Calculations on Hg2Cd2SeTe3 [Pmmm] with DFT (PBE) (remark: doubtful) yield a D(E) averaged from about 0.2 eV below to about 0.2 eV above EF of 0.424 states/eV per atom. With DFT (PBE), we obtain for MoTa3 [P4/mmm] ((001) biaxial strain, ε = -0.75%) a D(E) averaged from about 0.2 eV below to about 0.2 eV above EF of 1.078 states/eV per atom. Calculations on TaHfO4 [I-4m2] (external pressure of 12 GPa) with r2SCAN meta-GGA yield a D(E) averaged from about 0.2 eV below to about 0.2 eV above EF of 0.456 states/eV per atom. Calculations on hcp Fe [P6_3/mmc] (shear strain of +2.25% between the [1-100] and [11-20] directions) with r2SCAN meta-GGA yield a D(E) averaged from about 0.2 eV below to about 0.2 eV above EF of 1.115 states/eV per atom and an average band velocity magnitude at EF of 3.973 10⁵ m/s. Calculations on MoTiHf2Si4 [Pmmm] with SCAN yield a D(E) averaged from about 0.2 eV below to about 0.2 eV above EF of 0.511 states/eV per atom. Calculations on L10 FePt [P4/mmm] with TPSS yield a D(E) averaged from about 0.2 eV below to about 0.2 eV above EF of 0.615 states/eV per atom, an average band velocity magnitude at EF of 5.430 10⁵ m/s, a spin polarisation in the vicinity of the Fermi level of -37.94 % and a largest atomic spin magnetic moment of 2.901 μB. In the lab, it shows an ordered moment of 2.8 μB (for Fe, by neutron diffraction, on a bulk sample). Calculations on Fe2TaW [Fm-3m] with PW91 yield a D(E) averaged from about 0.2 eV below to about 0.2 eV above EF of 0.877 states/eV per atom, an average band velocity magnitude at EF of 3.091 10⁵ m/s, a spin polarisation in the vicinity of the Fermi level of 58.35 % and a largest atomic spin magnetic moment of 1.396 μB. Calculations on Zn2Ni2SbAs [P4mm] (-0.5% axial strain in the [001] direction) with DFT (PBEsol) yield a D(E) averaged from about 0.2 eV below to about 0.2 eV above EF of 0.406 states/eV per atom, a strain energy of 0.074 meV per atom and an axial stress under uniaxial loading (tensile positive) of -0.639 GPa. Calculations on CaF2-type NiSi2 ((111) biaxial strain, ε = +2%) with WC yield a D(E) averaged from about 0.2 eV below to about 0.2 eV above EF of 0.319 states/eV per atom and an average band velocity magnitude at EF of 6.655 10⁵ m/s. Calculations on TiTa2Si6 [C222] with PW91 yield a D(E) averaged from about 0.2 eV below to about 0.2 eV above EF of 0.244 states/eV per atom. Calculations on Cu2F3 [R-3c] with r2SCAN meta-GGA yield a D(E) averaged from about 0.2 eV below to about 0.2 eV above EF of 0.842 states/eV per atom, a spin polarisation in the vicinity of the Fermi level of -100 % and a largest atomic spin magnetic moment of 0.425 μB. Calculations on SnZn3Pd3Ge [Pm] ((001) biaxial strain, ε = +1.2%) with DFT (PBEsol) yield a D(E) averaged from about 0.2 eV below to about 0.2 eV above EF of 0.301 states/eV per atom, a strain energy of 1.652 meV per atom and a mean in-plane normal stress in the tension-positive convention of 1.462 GPa. Calculations on HfW3Si5 [Cm] with LDA (VWN) yield a D(E) averaged from about 0.2 eV below to about 0.2 eV above EF of 0.377 states/eV per atom. With DFT (PBEsol), we obtain for MgNiZn [Imma] (-1.5% uniaxial strain along [100]) a D(E) averaged from about 0.2 eV below to about 0.2 eV above EF of 0.429 states/eV per atom, a strain energy of 1.537 meV per atom and an axial stress under uniaxial loading (tensile positive) of -2.327 GPa. With DFT (PBEsol), we obtain for Co2Sr2O5 [P4/mmm] (without spin polarization) a D(E) averaged from about 0.2 eV below to about 0.2 eV above EF of 1.723 states/eV per atom. Calculations on LiB [P6_3/mmc] (shear strain of +6.75% between the [0001] and [1-100] directions) with SCAN yield a D(E) averaged from about 0.2 eV below to about 0.2 eV above EF of 0.134 states/eV per atom, a strain energy of 1.200 meV per atom and a shear stress τ of 0.512 GPa.